{"formula": "Zr2InAl", "sg": "I-4m2", "xc": "MACE-MPA-0 (machine-learned potential)", "lowest optical phonon frequency at Γ (imaginary shown as negative) [1/cm]": 81.60}
{"formula": "SnZnCu2S4", "sg": "#82", "case": "+3.6% equibiaxial strain in (001), other strain components zero", "xc": "r²SCAN", "lowest optical phonon frequency at Γ (imaginary shown as negative) [1/cm]": 73.82}
{"formula": "MgCd3Hg2Te6", "sg": "P3m1", "case": "+3.6% uniaxial strain along [1-100], other dimensions held", "xc": "TPSSh", "theoretical band gap [eV]": 0.67}
{"formula": "GaAsO4", "sg": "I-4", "xc": "HSE06+BSE", "electron–hole binding energy of the lowest direct excitonic state [eV]": 1.490, "energy of the lowest optically active exciton [eV]": 4.316, "refractive index n at 589 nm with electron-hole interaction": 1.780}
{"formula": "CaBa2Sb2", "sg": "#164", "xc": "GGA-PBEsol", "remark": "without LO-TO splitting", "highest Γ-point phonon frequency [1/cm]": 130}
{"formula": "InBrCl2", "sg": "P1", "xc": "LDA", "lowest optical phonon frequency at Γ (imaginary shown as negative) [1/cm]": 60.04}
{"formula": "In2S3", "sg": "R-3c", "xc": "vdW-DF", "mean atomic volume [Å³ per atom]": 24.5, "lab value": "volume = 21.83 Å³/atom (diffraction)"}
{"formula": "IrRu5MoW", "sg": "#38", "xc": "r²SCAN", "room-temperature resistivity [micro-ohm cm]": 18.8}
{"formula": "Mg2CoZn2Hg", "sg": "C2/m", "xc": "r²SCAN", "mean bond length between the Hg site and its 12 nearest neighbours [Å]": 2.819}
{"formula": "Na6OTe2", "sg": "Fm-3m", "xc": "r²SCAN", "theoretical E_g^dir [eV]": 1.393}
{"formula": "Mg2Ge2PSb3", "sg": "#5", "xc": "HSE", "mean atomic volume [Å³ per atom]": 28.7}
{"formula": "GeBiO2I", "sg": "I4mm", "xc": "AM05", "m_h* (harmonic average over directions) [m0]": 1.809}
{"formula": "TaMoCN", "sg": "#157", "xc": "LAK", "mean density of states in a window of roughly ±0.4 eV centred on E_F [states/eV per atom]": 0.168}
{"formula": "BaGa3Si", "sg": "I4mm", "xc": "PBEsol+SOC", "mean density of states in a window of roughly ±0.2 eV centred on E_F [states/eV per atom]": 0.227}
{"formula": "AlGaN2", "sg": "#166", "case": "at p = 6 GPa", "xc": "mBEEF", "mean atomic volume [Å³ per atom]": 8.5}
{"formula": "SnFe9Si2", "sg": "#71", "xc": "MACE-MPA-0 (machine-learned potential)", "mean atomic volume [Å³ per atom]": 12.0}
{"formula": "CaRhNiSn2", "sg": "I-4m2", "xc": "GGA-PBEsol", "elastic constant C33 [GPa]": 129.7, "elastic constant C44 [GPa]": 23.33, "Poisson's ratio (Hill)": 0.403, "aggregate compressional wave velocity V_P [km/s]": 3.799, "transverse wave speed c_T in a polycrystalline solid [km/s]": 1.533, "θ_D from elastic constants [K]": 188.8}
{"formula": "V3Zr3C5N", "sg": "#123", "xc": "HSE", "remark": "doubtful", "mean atomic volume [Å³ per atom]": 11.0}
{"formula": "W3Ta2Zr", "sg": "#123", "xc": "GGA-PBEsol", "mean density of states in a window of roughly ±0.2 eV centred on E_F [states/eV per atom]": 0.967, "G_VRH [GPa]": 61.98, "E_Hill [GPa]": 170.1, "elastic constant C11 [GPa]": 318.4, "elastic constant C12 [GPa]": 183.8, "elastic constant C13 [GPa]": 169.3}
{"formula": "Al4NP2As", "sg": "#8", "xc": "N12", "heat of formation [eV/atom]": -0.47}
{"formula": "YTeH", "sg": "P-6m2", "case": "-1.2% uniaxial strain along [0001]", "xc": "DD-RSH-CAM", "theoretical E_g^dir [eV]": 2.154}
{"formula": "LuSbI6", "sg": "#5", "xc": "rVV10", "lowest optical phonon frequency at Γ (imaginary shown as negative) [1/cm]": 35.50}
{"formula": "NiSrP", "sg": "#187", "xc": "r²SCAN", "mean density of states in a window of roughly ±0.2 eV centred on E_F [states/eV per atom]": 0.579, "mean Fermi speed [10⁵ m/s]": 4.586}
{"formula": "LaTiNi2Zn", "sg": "I-4m2", "xc": "r²SCAN", "mean density of states in a window of roughly ±0.2 eV centred on E_F [states/eV per atom]": 1.122}
{"formula": "Nb4AsP3", "sg": "#5", "xc": "HSE12s", "lowest optical phonon frequency at Γ (imaginary shown as negative) [1/cm]": 155.2}
{"formula": "Cs2K2ZnP2", "sg": "R-3m", "xc": "r²SCAN", "mean atomic volume [Å³ per atom]": 38.7}
{"formula": "SnInCuBa", "sg": "#160", "xc": "PET-OMat-S (machine-learned potential)", "lowest optical phonon frequency at Γ (imaginary shown as negative) [1/cm]": 72.43}
{"formula": "ZnLi2F4", "sg": "#139", "xc": "r²SCAN", "heat of formation [eV/atom]": -2.72}
{"formula": "CoMnZrGe", "sg": "#216", "case": "biaxially strained by -3% in the (001) plane", "xc": "HSE", "theoretical E_g^dir [eV]": 1.393, "strain energy per atom [meV/atom]": 32.26, "avg. in-plane stress (+ = tension) [GPa]": -13.30}
{"formula": "Zn2In3AlO8", "sg": "R-3m", "xc": "GGA-PBEsol", "heat of formation [eV/atom]": -1.80}
{"formula": "Ga5In3Se5S3", "sg": "#156", "case": "biaxially strained by +1.5% in the (0001) plane", "xc": "r2SCAN+D3(BJ)", "lowest optical phonon frequency at Γ (imaginary shown as negative) [1/cm]": 13.15}
{"formula": "SnSi6C2Ge5", "sg": "#160", "xc": "GGA-PBEsol", "mean atomic volume [Å³ per atom]": 18.8}